DFT results

HSE06@PBE predicts that Zn2CdMgS4 [#8] has a calculated band gap of 3.08 eV. PBE+D3(BJ) gives 1T-HfSe2 [P-3m1] (-2% biaxial strain in the (0001) plane) a calculated band gap of 0.00 eV. When unstrained HfSe2 (P-3m1) is measured, the band gap is 1.1 eV. HSE06 hybrid DFT predicts that WMoSe2Te2 [P3m1] has a calculated band gap of 0.98 eV. DFT (PBE) predicts that MnCuRbN2 [#115] (at 1.5 GPa) has a calculated band gap of 0.00 eV.